Computed values

ZnSiO3 (space group R3c, no. 161) by PBEsol+U -> calculated energy gap 3.8 eV
AlO (space group Immm, no. 71), cell parameters taken from GaO by DFT-LDA -> calculated smallest direct gap 2.712 eV
Sc3NiGa3Ge2 (space group P-62m, no. 189) by SevenNet-0 (machine-learned potential) -> V/N 17 Å3/atom
Sc3MgIn2 (space group P4/mmm) by PET-OMat-S (machine-learned potential) -> bulk modulus B_0 60 GPa
B19 VPt (space group Pmma, no. 51), uniaxial strain ∥ [010]: -1.6% by r2SCAN meta-GGA -> V/N 14 Å3/atom [experiment: unstrained VPt (P4/mmm): volume = 14.08 Å³/atom (diffraction)]
NaLiMgSe2 (space group I-4m2, no. 119) by r2SCAN meta-GGA -> electron effective mass 0.24 m₀
Ba2HfPtO6 (space group Fm-3m) by WC -> calculated smallest direct gap 1.645 eV
purple gold (AuAl2) by SOGGA -> density of states N(E) averaged over approximately E_F ± 0.2 eV 0.302 states/eV per atom, Fermi velocity averaged over the Fermi surface 10.95 10⁵ m/s
LuWO4 (space group P2/c, no. 13), pressure: 5 GPa by r2SCAN meta-GGA -> a 5.017 Å, lattice parameter b 5.408 Å, c-axis length 5.113 Å, D_calc 10.23 g/cm3, ⟨d_NN⟩ 1.946 Å, d_min(O–first shell) 1.842 Å
MgZnSe2 (space group Cm) by DFT (PBEsol) -> static dielectric constant κ 9
SrHOCl (space group P63mc, no. 186) by r2SCAN+D3(BJ) (remark: without LO-TO splitting) -> highest optical phonon frequency at Γ 3774 cm⁻¹
InNiSn (space group F-43m) by DFT (PBEsol) -> V/N 19 Å3/atom
cubic perovskite BaMoO3, uniaxial strain ∥ [111]: -1% by SG4 (remark: without LO-TO splitting) -> highest optical phonon frequency at Γ 568 cm⁻¹
InGa3PSb3 (space group P3m1, no. 156), under uniaxial strain of -3% in the [1-100] direction, other dimensions fixed by DFT (PBEsol) (remark: without LO-TO splitting) -> highest optical phonon frequency at Γ 319 cm⁻¹
VO (space group P4/nmm, no. 129), [100], [001] shear strain component = +2.25% by DFT (PBEsol) (remark: without LO-TO splitting) -> highest optical phonon frequency at Γ 490 cm⁻¹
V2SnWS8 (space group Pmm2, no. 25) by rVV10 -> V/N 20 Å3/atom
ordered Mg0.75Zn0.25O (space group Cmmm, no. 65), +1% isotropic strain within the (001) plane by SCAN+rVV10 -> calculated energy gap 4.1 eV
KCdTlCl6 (space group P312, no. 149) by rev-vdW-DF2 -> V/N 29 Å3/atom
TiSi5Mo2Ru4 (space group I4/mmm) by HSE06 hybrid DFT -> density of states N(E) averaged over approximately E_F ± 0.4 eV 0.394 states/eV per atom
ordered Ga0.2Al0.8N (space group Imm2, no. 44) by DFT (PBEsol) -> hole effective mass (harmonic mean over directions) 0.896 m₀, Hill shear modulus 115.7 GPa, polycrystalline Young's modulus (Hill) 290.5 GPa, ν_H 0.256, hardness (Vickers, empirical estimate) 17.47 GPa
BaSc3Al8 (space group P3m1, no. 156) by SCAN (remark: doubtful: it includes the strain energy of another functional's geometry) -> formation energy from the elements -0.3 eV atom⁻¹
NbPdAl (space group I4mm) by AM05 -> V/N 15 Å3/atom
BaCuAlSi2 (space group I-4m2, no. 119), uniaxial strain ∥ [001]: +1.6% by SG4 -> V/N 19 Å3/atom
ordered Ga0.5Al0.5As (space group P21/m, no. 11) by DFT (PBEsol) -> bulk modulus B_0 65 GPa